crystal  space group  functional  volume [Å³/atom]  measured
hexagonal In2SrAs2  P63/mmc, no. 194  r²SCAN  29  -
orthorhombic Lu7CsS11  Cmce, no. 64  LAK  26  volume 25.13 Å³/atom (293 K, diffraction)
tetragonal La5Si3  I4/mcm, no. 140  revPBE+D3  26  volume 28.05 Å³/atom (diffraction)
NaCl-type TbN  -  SCAN  15  volume 15.01 Å³/atom (diffraction)
cubic Co2ZnO4  Fd-3m, no. 227  PBE0  9  -
cubic Laves phase Fe2Y  -  r2SCAN+rVV10  16  -
Magnéli phase V5O9  -  revPBE  10  volume 10.09 Å³/atom (diffraction)
hexagonal close-packed Tm  -  r²SCAN  31  volume 30.27 Å³/atom (diffraction)
monazite-type SrSeO4  -  r²SCAN  15  volume 14.52 Å³/atom (diffraction)
orthorhombic LaScO3  Pnma  r²SCAN  13  volume 13.31 Å³/atom (diffraction)
Cr3Si  Pm-3n  BLYP  12  volume 11.81 Å³/atom (diffraction)
cubic NiSc  Pm-3m, no. 221  LDA  15  volume 15.94 Å³/atom (diffraction)
YRh2  Fd-3m  RPBE  18  volume 17.49 Å³/atom (diffraction)
avicennite (Tl2O3)  -  revPBE  16  volume 14.62 Å³/atom (diffraction)
orthorhombic ZrSi2  Cmcm, no. 63  revPBE+D3  16  volume 16.79 Å³/atom (diffraction)
monoclinic InBr3  C2/m, no. 12  revPBE+D3  31  volume 30.33 Å³/atom (diffraction)